DFT results

Calculations on UAsN in P4/nmm with r2SCAN yield a volume per atom of 16.6 Å3/atom.

Calculations on monoclinic Be2RbCN3 in C2 with r2SCAN+rVV10 yield a volume per atom of 14.2 Å3/atom.

With r2SCAN+rVV10, we obtain for triclinic B14Se5 in P1 a volume per atom of 11.9 Å3/atom.

With r2SCAN+rVV10, we obtain for monoclinic Ge3O4F4 in Cm a volume per atom of 11.7 Å3/atom.

With r2SCAN+U, we obtain for BaMnSi2O6 in C2/c a volume per atom of 12.8 Å3/atom.

Experiment gives CuLaBaTe3 (Pnma) a volume of 32.60 Å³/atom (diffraction). Calculations on orthorhombic CuLaBaTe3 in Cmcm with PBE yield a volume per atom of 34.0 Å3/atom.

With r2SCAN+rVV10, we obtain for triclinic ordered W0.5Mo0.5Cl3 in P1 a volume per atom of 22.3 Å3/atom.

With r2SCAN, we obtain for Ni2Be3 in I4/mmm a volume per atom of 8.5 Å3/atom.

Calculations on tetragonal IrV5Si2 in P-4m2 with r2SCAN yield a volume per atom of 12.8 Å3/atom.

Calculations on Sr2MnO4F2·H2O in P-421m with r2SCAN+U yield a volume per atom of 12.8 Å3/atom.

Calculations on Rb2NdScSe4 in R3m with r2SCAN+rVV10 yield a volume per atom of 29.9 Å3/atom.

With r2SCAN, we obtain for orthorhombic BeTiGe in Pnma a volume per atom of 13.0 Å3/atom.